Computed values

zirconium niobium telluride Zr$_3$NbTe$_8$ (space group R-3m) by BEEF-vdW → V/N 32.1 A^3/atom
La$_2$FeCoCGe$_2$ (space group Cm) by DFT (PBEsol) → V/N 17.7 A^3/atom
Cd3Zn2S3Se2 (space group Imm2) by DFT (PBEsol) → V/N 23.6 A^3/atom
potassium barium mercury antimonide KBaHgSb (space group F-43m) by r2SCAN meta-GGA → V/N 36.0 A^3/atom
Pt$_4$Cu intermetallic (space group I4/m) by optB86b-vdW → V/N 14.7 A^3/atom
Cs$_2$SiH$_2$F$_4$ (space group C2/m) by DFT (PBEsol) → V/N 17.0 A^3/atom
V$_3$W$_6$Cr$_2$ intermetallic (space group C2/m) by PET-OMat-S (machine-learned potential) → V/N 14.7 A^3/atom
strontium tin selenide Sr$_5$SnSe$_6$ (space group C2/m) by r2SCAN meta-GGA → V/N 30.5 A^3/atom
bismuth disulfide (BiS$_2$) (space group C2/m) by r²SCAN+D3(BJ) → V/N 24.0 A^3/atom
Zn$_2$SnPbAs$_2$Sb$_2$ (space group C2) by vdW-DF2 → V/N 33.3 A^3/atom
lithium yttrium lutetium sulfide Li$_2$YLuS$_4$ (space group I-4m2) by MS0 → V/N 19.9 A^3/atom
RhCo$_2$Ir$_6$ intermetallic (space group Immm) by DFT (PBEsol) → V/N 13.2 A^3/atom
tantalum tin oxide Ta$_2$SnO$_6$ (space group C2/m) by HSE06 hybrid DFT → V/N 14.6 A^3/atom; vs lab value: Ta2SnO6 (Cc): volume = 12.85 Å³/atom (diffraction)
Sr2PdAg3Ga4 (space group P-4m2) by PET-MAD-S 1.6 (machine-learned potential) → V/N 21.4 A^3/atom
Mn12SiGe3 (space group Pm-3m) by HSE06 hybrid DFT (remark: doubtful) → V/N 16.0 A^3/atom
CuAuSn (space group I4/mmm) by DFT-LDA → V/N 17.4 A^3/atom
K$_4$Au$_4$SeS$_7$ (space group Imm2) by r2SCAN meta-GGA → V/N 25.2 A^3/atom
Sc4Hf5ZrCo4 (space group P1) by r2SCAN meta-GGA → V/N 19.1 A^3/atom
ordered W$_{0.75}$Mo$_{0.25}$ (space group I4/mmm) by DFT (PBEsol) → V/N 15.6 A^3/atom
WRh$_2$ intermetallic (space group Pnma) by DFT (PBEsol) → V/N 14.1 A^3/atom
niobium germanide Nb$_5$Ge (space group Cmmm) by SevenNet-l3i5 (machine-learned potential) (remark: doubtful: it relaxed to a cell whose proportions differ from the given one's by over 8%) → V/N 17.9 A^3/atom
Sc3GeS2 (space group P-3m1) by MACE-MPA-0 (machine-learned potential) → V/N 18.8 A^3/atom
NbTa$_8$ intermetallic (space group I4/mmm) by MACE-MPA-0 (machine-learned potential) → V/N 18.3 A^3/atom
Y$_3$Co intermetallic (space group Pnma) by DFT (PBEsol) → V/N 24.7 A^3/atom